PET-MAD-S 1.6 (machine-learned potential) predicts that RbKNaP (P63mc, #186) has a volume per atom of 32 Å³/atom.

GGA-PBEsol gives Ba2CdSe2F2 (P-4m2) a volume per atom of 24 Å³/atom.

GGA-PBEsol gives MnSn2 (I4/mcm, #140) (120° spin-spiral state) a total magnetic moment per atom of 0.0 Bohr magnetons per atom.

GW (G0W0 from r2SCAN) gives C2N2Te3 (Pnma) (at 1 GPa) a calculated Eg of 2.9 eV.

HSE06 predicts that Cs2LiNF6 (Fm-3m, #225) (pressure: 3 GPa) (remark: doubtful) has a mh* (harmonic average over directions) of 3.350 m₀.

GGA-PBEsol gives NiGe (F-43m, #216) a volume per atom of 18 Å³/atom. Experiment gives NiGe (Pnma) a volume of 13.40 Å³/atom (diffraction).

PBEsol+D3(BJ) gives ZnAlInS2Te2 (C2, #5) a formation enthalpy of -0.6 eV per atom.

HSE06+D3(BJ) gives NbPt2SSe5 (P3m1, #156) (remark: doubtful: it includes the strain energy of another functional's geometry) a formation enthalpy of -0.6 eV per atom.

r²SCAN gives MoRh8 (I4/mmm, #139) (-3% biaxial (001) strain at constant perpendicular cell length) a DOS near EF (about ±0.2 eV) of 0.887 states/eV per atom, a strain energy of 56.60 meV per atom and an average in-plane stress (tensile positive) of -23.01 GPa.

OFR2 predicts that Cr3Si-type Mo3Si has a DOS near EF (about ±0.2 eV) of 0.490 states/eV per atom.

HSE06 predicts that Ni2In-type SrF2 has a lattice parameter a of 4.129 angstrom, a c lattice constant of 5.844 angstrom, a density of 4.834 g/cm³, a mean distance to the closest neighbouring atom of 2.521 angstrom, a minimum first-shell distance around Sr of 2.384 angstrom and a distance from strontium to the furthest atom in its first coordination sphere of 2.384 angstrom. When SrF2 (Fm-3m) is measured, the density is 4.24 g/cm³ (293 K).

GGA-PBEsol gives Y3P2Bi (P-3m1) a volume per atom of 24 Å³/atom.

r²SCAN predicts that HfV2In (P4/mmm) (on the lattice of HfZr2In) has a DOS near EF (about ±0.2 eV) of 1.026 states/eV per atom, a spin polarisation in the vicinity of the Fermi level of -16.55 %, a G_Hill of 36.04 GPa, a Young's modulus (Voigt–Reuss–Hill average) of 82.94 GPa, an elastic tensor component C11 of 75.07 GPa and an elastic tensor component C12 of 31.33 GPa.

MACE-MPA-0 (machine-learned potential) gives Rb5CuAs2 (R-3m) an elastic tensor component C44 of 1.35 GPa and a Poisson's ratio from the Hill-averaged bulk and shear moduli of 0.361.

HSE06 predicts that YPt3B2 (P6/mmm, #191) has a DOS near EF (about ±0.2 eV) of 0.413 states/eV per atom.

r²SCAN predicts that CsKTeSe (P3m1, #156) (-1.2% [11-20] uniaxial strain) has a mh* (harmonic average over directions) of 1.828 m₀, a strain energy of 0.330 meV per atom and an applied uniaxial stress (σ > 0 for tension) of -0.181 GPa.